When tetragonal CaPd2Ge2 (I4/mmm, #139) is calculated with DFT (PBE), the E_form is -0.70 eV/atom.
When monoclinic Cs2AlGaS4 (C2, #5) is calculated with r2SCAN meta-GGA, the E_form is -1.41 eV/atom.
We ran SevenNet-0 (machine-learned potential) on AuCuSn2 (P3m1) and found that its E_form is -0.12 eV/atom.
When cubic Li4Ag8ZnGa3 (Pm-3m, #221) is calculated with DFT (PBE) (remark: doubtful: it includes the strain energy of another functional's geometry), the E_form is -0.21 eV/atom.
When a sheet of SnBiSbTe4 (R3m) (1 layer) is calculated with revTPSS (remark: doubtful: it includes the strain energy of another functional's geometry), the E_form is -0.22 eV/atom.
We ran DFT (PBE) on tetragonal LiBeP (P4/nmm, #129) and found that its E_form is -0.60 eV/atom.
We ran PET-OMAD-S+D3(BJ) (machine-learned potential) on a sheet of trigonal Ga2SeS (P-3m1, #164) (1L) and found that its E_form is -0.53 eV/atom.
We ran DFT (PBEsol) on monoclinic Sr2CaMgC4O12 (Pm, #6) (remark: doubtful: it includes the strain energy of another functional's geometry) and found that its E_form is -2.28 eV/atom.
We ran PBE+D3(BJ) on triclinic Si2Se3S (P1, #1) and found that its E_form is -0.47 eV/atom.
When a sheet of orthorhombic antimony selenide (Sb2Se3) (Pnma, #62) (1L) is calculated with PBE+D3 (remark: doubtful: it includes the strain energy of another functional's geometry), the E_form is -0.13 eV/atom.
We ran DFT (PBE) on NiCoPtAl3 (P4mm) and found that its E_form is -0.72 eV/atom.
We ran r2SCAN meta-GGA on monoclinic Sc3HfZr2FeTe2 (Pm, #6) (remark: doubtful: it includes the strain energy of another functional's geometry) and found that its E_form is -0.58 eV/atom.
When FeB-type titanium monosilicide is calculated with PET-OMAD-S (machine-learned potential), the E_form is -0.86 eV/atom. Experimentally, it has a formation enthalpy of -39.2 kcal/mol (298 K).
We ran SCAN on monoclinic Al3PSbAs (Cm, #8) (remark: doubtful: it includes the strain energy of another functional's geometry) and found that its E_form is -0.48 eV/atom.
When Ga2Al2SiO8 (Cm) is calculated with DFT (PBEsol), the E_form is -2.58 eV/atom.
When tetragonal HfTiZr2O8 (P-42m, #111) is calculated with DFT-LDA (remark: doubtful: it includes the strain energy of another functional's geometry), the E_form is -3.80 eV/atom.
We ran PBE+D3(BJ) on sylvite (potassium chloride) (remark: doubtful: it includes the strain energy of another functional's geometry) and found that its E_form is -2.10 eV/atom. In experiments on it, the formation enthalpy is -2.26 eV/atom (NaCl type).
We ran r²SCAN+D4 on a sheet of Al4In2Te3Se3 (remark: doubtful: it includes the strain energy of another functional's geometry) and found that its E_form is -0.55 eV/atom.
When a sheet of 4H-cadmium iodide (1L) is calculated with DFT-LDA, the E_form is -0.85 eV/atom.
We ran PBE+D3(BJ) on a sheet of monoclinic antimony trisulfide (Sb2S3) (C2/m, #12) (1L) and found that its E_form is -0.30 eV/atom.
We ran PET-OMat-S (machine-learned potential) on Ni2ZnCu (Fm-3m) and found that its E_form is -0.12 eV/atom.
When In4AlP4Sb (I-4) is calculated with PET-OMAD-S (machine-learned potential), the E_form is -0.22 eV/atom.
We ran DFT (PBEsol) on monoclinic Ru2GaP (P2_1, #4) (remark: doubtful: it includes the strain energy of another functional's geometry) and found that its E_form is -0.46 eV/atom.
We ran DFT (PBEsol) on tetragonal NaYBi (I4/mmm, #139) and found that its E_form is -0.45 eV/atom.
When cubic Ga4SbAs3 (P-43m, #215) is calculated with DFT-LDA, the E_form is -0.26 eV/atom.
We ran r²SCAN+D3(BJ)-ATM on trigonal In5Ga3Te2Se2S4 (P3m1, #156) and found that its E_form is -0.61 eV/atom.
When trigonal Hf2TiSi3C6 (P31m, #157) is calculated with DFT (PBE), the E_form is -0.11 eV/atom.
We ran DFT (PBE) on rhombohedral zinc metasilicate (ZnSiO3) (R32, #155) (remark: doubtful: it includes the strain energy of another functional's geometry) and found that its E_form is -1.99 eV/atom. As measured, ZnSiO3 (orthorhombic, Pbca) has a formation enthalpy of -1232 kJ/mol, or -2.554 eV/atom.
When c-boron nitride is calculated with DFT (PBE) (remark: doubtful: it includes the strain energy of another functional's geometry), the E_form is -1.43 eV/atom. In experiments on it, the formation enthalpy is -266.9 kJ/mol (powder, 298.15 K, fluorine bomb calorimetry).
When hexagonal Al3GaN4 (P6_3mc, #186) is calculated with DFT (PBE) (remark: doubtful: it includes the strain energy of another functional's geometry), the E_form is -1.29 eV/atom.
When Li2TaNbO6 (R3) is calculated with MACE-MPA-0+D3(BJ) (machine-learned potential), the E_form is -2.81 eV/atom.
We ran DFT (PBE) on monoclinic MgZn3O4 (Pm, #6) (remark: doubtful: it includes the strain energy of another functional's geometry) and found that its E_form is -1.72 eV/atom.